First-principles data

- ordered MoS1.5Se0.5 (P2_1/m, No. 11), (001) in-plane biaxial strain of -1.2%: r²SCAN+D3(BJ) volume 18.2 Å^3/atom
- ordered GaTe0.5Se0.5 (P-6m2, No. 187), under an applied pressure of 1 GPa: PBE+D3(BJ) ΔV/V0 -3.150 %
- WVO4 (P2_1/c, No. 14), (010) in-plane biaxial strain of +1.6%: DFT-PBE cell length a 5.659 angstrom, unit-cell edge length b 4.642 angstrom, c lattice constant 5.700 angstrom, ρ 7.409 g/cm³, mean nearest-neighbour (NN) spacing 1.970 angstrom, minimum first-shell distance around W 1.947 angstrom
- TiHf2NbO8 (C2/m, No. 12): DFT-PBE (remark: doubtful) electronic DOS in a window of about ±0.4 eV centered on the Fermi energy 0.299 states/eV per atom, spin polarization around the Fermi energy 63.28 %
- ZnO (zinc oxide) (P4_2/mnm, No. 136): PBE+D3(BJ) compression modulus 125 GPa; vs measured: ZnO (P63mc): bulk modulus = 139.4 GPa (adiabatic)
- EuGaO3 (C2/m, No. 12): DFT-HSE06 magnetic moment per atom 1.20 μ_B/atom
- Ge2STe (Pm), +0.8% biaxial strain in the (001) plane: DFT-r2SCAN computed band-gap energy 0.27 eV
- Li5Mn2Ni5O12 (C2, No. 5): PBE+U magnetic moment per atom 0.62 μ_B/atom
- WSSe (P-6m2, No. 187), 5% unlike-species pairs, P-6m2 ordering: PBE+D3(BJ) volume 18.6 Å^3/atom
- SnSSe (P-3m1, No. 164): GW (G0W0 from PBE) computed minimum direct band gap 1.663 eV
- ZrTaSiGe (Pmmm), at 12 GPa: DFT-PBE volume 16.3 Å^3/atom
- ScSbSeTe2 (P21/m), -4.5% biaxial strain in the (001) plane, other dimensions held: PET-OMAD-S+D3(BJ) (machine-learned potential) strain energy per atom 37.75 meV per atom, mean in-plane stress σ∥ (positive = tensile) -5.508 GPa
- Y2O2Se (yttrium oxyselenide) (I4/mmm, No. 139): DFT-r2SCAN computed band-gap energy 2.67 eV
- ordered Sn0.5Ge0.5 (R3m, No. 160), (0001) in-plane biaxial strain of +1.5%: GFN1-xTB (tight binding) strain energy per atom 3.441 meV per atom, mean in-plane stress σ∥ (positive = tensile) 1.189 GPa
- Sc5InN6 (P2/m, No. 10), (001) in-plane biaxial strain of +2.4%: DFT-PBEsol distance from N to its farthest first-shell neighbor 2.354 angstrom, (001) out-of-plane strain -1.148 %
- zinc-blende Si0.5Ge0.5, sheared by +1.12% between the [110] and [001] axes: PET-OMat-S (machine-learned potential) strain energy per atom 0.573 meV per atom, shear stress 0.739 GPa
- ordered Sn0.6Ge0.3Si0.1 (R3m, No. 160), (0001) in-plane biaxial strain of +1.6%: DFT-PBE volume 31.8 Å^3/atom
- rutile GeO2 (P42/mnm), +0.8% uniaxial strain along [100]: PET-MAD-S 1.6 (machine-learned potential) volume 9.3 Å^3/atom; vs measured: unstrained GeO2 (P42/mnm): volume = 9.23 Å³/atom (diffraction)
- BaCrO3 (Pm-3m), on the lattice of BaMoO3: MS2 electronic DOS in a window of about ±0.2 eV centered on the Fermi energy 0.800 states/eV per atom, spin polarization around the Fermi energy 99.94 %, highest spin magnetic moment among all atomic sites 2.125 μ_B
- MnPS3 (manganese phosphorus trisulfide) (C2/m, No. 12), (001) in-plane biaxial strain of -1.5%: DFT (LDA) magnetic moment per atom 0.00 μ_B/atom
- Ga3AlP3Sb (Pmm2, No. 25), at the lattice parameters of Ga3AlAs3Sb: HSEsol computed minimum direct band gap 1.103 eV
- ordered InSb0.25As0.75 (P-43m, No. 215): DFT-r2SCAN volume 30.2 Å^3/atom
- ZnGa2S4 (zinc thiogallate) (R3m, No. 160): r²SCAN+D3(BJ) E_f -0.80 eV atom⁻¹
- TiNbCN (R3m, No. 160): DFT-PBE (remark: doubtful: it includes the strain energy of another functional's geometry) E_f -1.14 eV atom⁻¹